HSE06 predicts that ZrV2C2 (space group R-3m) (remark: without LO-TO splitting) has a highest-frequency Γ mode without LO–TO splitting of 643 cm-1. PBEsol gives KIrS2 (space group R3m) (remark: without LO-TO splitting) a highest-frequency Γ mode without LO–TO splitting of 345 cm-1. PBEsol gives Ir3S8 (space group R-3) (remark: without LO-TO splitting) a highest-frequency Γ mode without LO–TO splitting of 425 cm-1. r2SCAN gives Cs2MgH4 (space group I4/mmm) (remark: without LO-TO splitting) a highest-frequency Γ mode without LO–TO splitting of 1051 cm-1. r2SCAN gives NaSbW2O8 (space group I-4) (remark: without LO-TO splitting) a highest-frequency Γ mode without LO–TO splitting of 905 cm-1. PBEsol+SOC gives SnPo (space group F-43m) (remark: without LO-TO splitting) a highest-frequency Γ mode without LO–TO splitting of 101 cm-1. r2SCAN predicts that InAl5P3Sb3 (space group P3m1) (remark: without LO-TO splitting) has a highest-frequency Γ mode without LO–TO splitting of 439 cm-1. vdW-DF3-opt1 predicts that Be3ZnSe4 (space group P-43m) (remark: without LO-TO splitting) has a highest-frequency Γ mode without LO–TO splitting of 550 cm-1. GAM gives MgCu2Se2 (space group P-3m1) (remark: without LO-TO splitting) a highest-frequency Γ mode without LO–TO splitting of 203 cm-1. HSE06 gives InAl2B2N5 (space group Imm2) (+3% [001] uniaxial strain, lateral dimensions fixed) (remark: without LO-TO splitting) a highest-frequency Γ mode without LO–TO splitting of 940 cm-1. PBEsol gives Gd2Si2O7 (space group C2/m) (at 5 GPa) (remark: without LO-TO splitting) a highest-frequency Γ mode without LO–TO splitting of 1058 cm-1. Tersoff (force field) predicts that ordered Ge0.625Si0.375 (space group R3m) (+2.4% [11-20] uniaxial strain, lateral dimensions fixed) (remark: without LO-TO splitting) has a highest-frequency Γ mode without LO–TO splitting of 428 cm-1. PBEsol gives W4Cu (space group I4/mmm) (remark: without LO-TO splitting) a highest-frequency Γ mode without LO–TO splitting of 210 cm-1. PET-MAD-S 1.6 (machine-learned potential) gives LuTaS4 (space group C2/c) (ε_[001] = +1.5%, uniaxial) (remark: without LO-TO splitting) a highest-frequency Γ mode without LO–TO splitting of 437 cm-1. r2SCAN predicts that CaAgRhH6 (space group F-43m) (ε_[001] = -0.75%, uniaxial) (remark: without LO-TO splitting) has a highest-frequency Γ mode without LO–TO splitting of 1958 cm-1. PBEsol gives Ti2IrNiCu2Al2 (space group P-4m2) (remark: without LO-TO splitting) a highest-frequency Γ mode without LO–TO splitting of 341 cm-1. rVV10 predicts that Sn2WMoSe8 (space group P3m1) (using the Sn2WMoS8 cell parameters) (remark: without LO-TO splitting) has a highest-frequency Γ mode without LO–TO splitting of 321 cm-1. r²SCAN+D3(BJ) gives MgAgAsO4 (space group Cmcm) (remark: without LO-TO splitting) a highest-frequency Γ mode without LO–TO splitting of 897 cm-1. SevenNet-0 (machine-learned potential) gives Ru2PtPd (space group P4/mmm) (using the Fe2PtPd cell parameters) (remark: without LO-TO splitting) a highest-frequency Γ mode without LO–TO splitting of 211 cm-1. PBEsol predicts that MgZn2Se2Te (space group Cm) (remark: without LO-TO splitting) has a highest-frequency Γ mode without LO–TO splitting of 288 cm-1. r2SCAN predicts that Hf2TaIr (space group P4/mmm) (using the Hf2TaNi cell parameters) (remark: without LO-TO splitting) has a highest-frequency Γ mode without LO–TO splitting of 182 cm-1. PET-OMat-S (machine-learned potential) predicts that SrMgMnPt2 (space group I-4m2) (remark: not the ground state; without LO-TO splitting) has a highest-frequency Γ mode without LO–TO splitting of 270 cm-1. PBEsol gives 10H-silicon carbide (space group P3m1) (pressure: 12 GPa) (remark: without LO-TO splitting) a highest-frequency Γ mode without LO–TO splitting of 993 cm-1. In experiments on SiC (3C (zinc blende), F-43m) at ambient pressure, the highest zone-centre phonon is 797.5 cm⁻¹ (292 K, FTIR reflectance). r2SCAN predicts that ordered Si0.5Ge0.25Sn0.25 (space group Cm) (-1.5% [010] uniaxial strain, lateral dimensions fixed) (remark: without LO-TO splitting) has a highest-frequency Γ mode without LO–TO splitting of 443 cm-1.